First-principles data

Compound	Symmetry	System	Functional	Remark	Result	expt.
Nb2O5	Pbam	-	SevenNet-0+D3(BJ) (machine-learned potential)	doubtful: it relaxed to a cell whose proportions differ from the given one's by over 8%	volume 17 Å³/atom	Nb2O5 (C2/c): volume 11.91 Å³/atom (diffraction)
Th2Ga	I4/mcm	(101) surface, 9.1 Å film	LDA (VWN)	-	density of states within about 0.2 eV of the Fermi level 1.226 states/eV per atom	-
TiMoAl6	P-1	-	PBE	-	density of states within about 0.4 eV of the Fermi level 0.325 states/eV per atom	-
Co2Al5	C2/m	(001) surface, 11.9 Å film	PBE	doubtful: it includes the strain energy of another functional's geometry	surface energy 1.1 J/m2	-
NbSSe	-	atomically thin sheet	HSEsol	-	calculated band gap 0.0 eV	-
Hf3Zr2S9Se	Cm	As substituting for S (site 4 of 9), 1 in 18	rVV10	-	lattice constant a 32.10 Å; lattice constant b 3.687 Å; lattice constant c 5.869 Å; mean distance from the doped site to its 3 nearest neighbours 2.696 Å; change in volume per atom -0.240 %	-
scheelite-type LuVO4	I41/a	neutral V vacancy, 24-atom cell, from the pure elements	PBE	-	formation energy 15.4 eV	-
m-hafnium oxide	-	(001) face, thickness t = 10.5 Å	PBEsol	doubtful: the cells may differ in a second way, such as a distortion that only some of them made, so their differences needn't come from the stated change	ionization potential 7.2 eV	-